Simulation summary

When a (100) film of SnTe5 (about 11 Å thick, with S for the outermost Te) is calculated with r2SCAN, the density of states within about 0.2 eV of the Fermi level is 0.483 states/eV per atom.

When a Ga-on-Al substitution (GaAl) (next to 4 Al, 2 Nb, 4 Ni and 4 Ru) in orthorhombic NbRu2NiAl2 (Amm2) (dopant: Ga, 25%) is calculated with BEEF-vdW, the density of states within about 0.4 eV of the Fermi level is 0.593 states/eV per atom.

We ran r²SCAN+D3(BJ) on a two-dimensional (2D) nanosheet of monoclinic HfSn2PtSe8 (Cm) (2-layer) and found that its electron affinity is 5.07 eV.

We ran rev-vdW-DF2 on neutral Ag on the Mg site (AgMg) in tetragonal MgAgZn2Se4 (I-42m) (32-atom simulation cell, with respect to the elemental phases) (remark: doubtful: it includes the strain energy of another functional's geometry) and found that its formation energy is 2.54 eV.

We ran mBEEF on a two-dimensional (2D) nanosheet of monoclinic Sn3Pt2S10 (C2/m) (1L) (remark: doubtful: it includes the strain energy of another functional's geometry) and found that its formation energy is -0.43 eV per atom.

When a Zn-on-Ga substitution (ZnGa) in tetragonal AgGaSe2 (AGSe) (P-4m2) (substituted fraction x = 1/8) is calculated with r2SCAN, the calculated widest gap near the Fermi level is 0.430 eV and the calculated gap between filled and empty levels is 0.000 eV. Measurements on undoped AgGaSe2 (I-42d) find a band gap of 1.8 eV (powder, optical band gap).

We ran PBEsol on orthorhombic In3AlSbAs3 (Amm2) and found that its formation energy is -0.18 eV per atom.

When trigonal RbSnInCl6 (P312) is calculated with HSE06, the calculated smallest direct gap is 4.107 eV.

We ran PBEsol on orthorhombic NbPdGe (Pnma) and found that its formation energy is -0.56 eV per atom.

We ran HISS on a (100)-oriented tetragonal Nb3Ru4Cu surface (I4/mmm) (slab thickness = 11.0 Å) and found that its calculated band gap is 0.00 eV.

When the (101) face of Z phase (NbCrN) (slab thickness = 8.3 Å) is calculated with PBEsol, the work function is 4.22 eV.

We ran PET-OMAD-S (machine-learned potential) on a Hf-on-Ta substitution (HfTa) (site 2 of 2) in rhombohedral Ta4TiC5 (R-3m) (substituted fraction x = 1/16) and found that its substitution energy is -0.88 eV.

We ran mBEEF on L10 NiFe (P4/mmm) and found that its calculated band gap is 0.00 eV.

When a Re-on-Y substitution (ReY) in AlB2-type yttrium diboride (substituted fraction x = 1/18) is calculated with HSE06 (remark: doubtful), the substitution energy is 0.83 eV.

When monoclinic Sr2AuIn3 (Cm) is calculated with mTASK, the density of states within about 0.2 eV of the Fermi level is 0.407 states/eV per atom.

When a Cd-on-Ag substitution (CdAg) in hexagonal AgCuFe2O4 (P-6m2) (substituted fraction x = 1/4) is calculated with r²SCAN+rVV10, the net spin moment of the cell is 39 μB and the largest spin moment on one atom is 4.035 μB.